Computed values

| crystal | symmetry | case | method | atomic volume [Å³ per atom] | observed |
|---|---|---|---|---|---|
| orthorhombic C1 Ge2 Si2 Sn1 | Imm2, #44 | +1.2% (001) biaxial strain | PBEsol | 19.3 | - |
| cubic Al1 C1 Ni3 | Pm-3m, #221 | - | PBE | 10.7 | - |
| hexagonal Ga1 S1 | P-6m2, #187 | - | MACE-MPA-0+D3(BJ) (machine-learned potential) | 22.1 | Ga1 S1 (P63/mmc): volume = 21.57 Å³/atom (diffraction) |
| tetragonal N2 Sr1 Ti1 | P4/nmm, #129 | at p = 10 GPa | MACE-MPA-0+D3(BJ) (machine-learned potential) | 13.4 | - |
| hexagonal Cr3 Fe3 Sn2 | P-6m2, #187 | - | PET-OMat-S (machine-learned potential) | 14.0 | - |
| orthorhombic Nb1 O8 Ta2 W1 | Imm2, #44 | +0.8% (001) biaxial strain | PBEsol | 11.6 | - |
| Li2AuSb | F-43m | +1.6% uniaxial strain along [111] | r2SCAN | 17.7 | unstrained Li2AuSb (F-43m): volume = 16.71 Å³/atom (diffraction) |
| rhombohedral Co2 Fe2 Mn1 Ni1 Pd1 Pt1 | R3m, #160 | at p = 6 GPa | PBE | 12.6 | - |